Computed values

PBEsol predicts that trigonal InPO4 (indium phosphate) [P3_121] has a formation energy from the elements of -2.03 eV/atom.

PBE predicts that tetragonal CGe2Mn2Y [P4/mmm] has a formation energy from the elements of -0.39 eV/atom.

MACE-MPA-0 (machine-learned potential) gives trigonal C3GeSi4 [P3m1] (remark: doubtful: it includes the strain energy of another functional's geometry) a formation energy from the elements of 0.02 eV/atom.

optB88-vdW predicts that cubic CoTi2 [Fm-3m] has a formation energy from the elements of -0.11 eV/atom.

PBE predicts that Sc6Mn6OsGa16 [Immm] has a formation energy from the elements of -0.30 eV/atom.

r2SCAN predicts that monoclinic HfS4Sn [C2/c] has a formation energy from the elements of -1.00 eV/atom.

r2SCAN predicts that tetragonal Co3Fe5Pt2 [P4/mmm] (remark: doubtful: it includes the strain energy of another functional's geometry) has a formation energy from the elements of -0.23 eV/atom.

PBE+U gives orthorhombic HfNiO4Rb [Imm2] a formation energy from the elements of -2.31 eV/atom.

LDA predicts that trigonal C2GaV [P3m1] (remark: doubtful: it includes the strain energy of another functional's geometry) has a formation energy from the elements of 0.48 eV/atom.

PBE gives Mo6Fe11C5 [C2/m] a formation energy from the elements of -0.02 eV/atom.

In experiments on MgSe (Fm-3m), the formation enthalpy is -1.52 eV/atom (powder, tabulated experimental enthalpy). vdW-DF-cx predicts that rocksalt magnesium selenide has a formation energy from the elements of -1.38 eV/atom.

r2SCAN gives Y2SnSiO7 [Cm] a formation energy from the elements of -3.07 eV/atom.

PET-OMAD-S (machine-learned potential) predicts that Sc3Al2BN6 [Cm] has a formation energy from the elements of -1.35 eV/atom.

LAK predicts that trigonal CMoN2Ti2 [P3m1] (remark: doubtful: it includes the strain energy of another functional's geometry) has a formation energy from the elements of -1.09 eV/atom.

Measurements on BaC2 (I4/mmm) find a formation enthalpy of -18 kcal/mol (298 K). r2SCAN predicts that rhombohedral BaC2 (barium carbide) [R-3m] has a formation energy from the elements of -0.07 eV/atom.

r2SCAN predicts that PdIn3 [P63/mmc] has a formation energy from the elements of -0.17 eV/atom.

PBE gives monoclinic Ga2Pt3Sn2 [Cm] a formation energy from the elements of -0.49 eV/atom.

PBE+U predicts that KMn2F6 [Imma] has a formation energy from the elements of -2.93 eV/atom.

PET-OMat-S (machine-learned potential) gives orthorhombic Nb2Ru9Ta [Cmmm] a formation energy from the elements of -0.13 eV/atom.

revPBE predicts that tetragonal ClCuINa [P4/mmm] has a formation energy from the elements of -0.89 eV/atom.

LDA predicts that monoclinic Bi2Cl8Hg3S2 [C2/m] has a formation energy from the elements of -1.13 eV/atom.

r2SCAN gives TiSi3O8 [C2/m] (remark: doubtful: it includes the strain energy of another functional's geometry) a formation energy from the elements of -2.96 eV/atom.

PET-OMat-S+D3(BJ) (machine-learned potential) predicts that monoclinic GeI2P2Zn2 [C2] has a formation energy from the elements of -0.18 eV/atom.

PBE gives Ca2CdZnO4 [P4/mmm] a formation energy from the elements of -2.01 eV/atom.

LDA gives trigonal In4S2SeTe [P3m1] a formation energy from the elements of -0.47 eV/atom.

When HfO2 (phase not stated) is measured, the formation enthalpy is -3.8476 eV/atom. LDA gives orthorhombic HfO2 (hafnium oxide) [Pca2_1] (remark: doubtful: it includes the strain energy of another functional's geometry) a formation energy from the elements of -4.00 eV/atom.

revTPSS gives tetragonal Pb4SnTe5 [I4/mmm] a formation energy from the elements of -0.38 eV/atom.

PBE predicts that Ge4HfSnO8 [P2/m] (remark: doubtful: it includes the strain energy of another functional's geometry) has a formation energy from the elements of -1.67 eV/atom.

r2SCAN+rVV10 gives trigonal Ge2InS5Sc [P3m1] a formation energy from the elements of -0.92 eV/atom.

Measurements on K2Si2O5 (phase not stated) find a formation enthalpy of -2.769 eV/atom (single crystal, 298 K). PBEsol predicts that K2Si2O5 [I41/a] has a formation energy from the elements of -2.60 eV/atom.

MACE-MPA-0 (machine-learned potential) gives Pt3Ni3GeSi2 [Pm] a formation energy from the elements of -0.51 eV/atom.

rSCAN gives CdHfCl6 [R-3m] (remark: doubtful: it includes the strain energy of another functional's geometry) a formation energy from the elements of -1.77 eV/atom.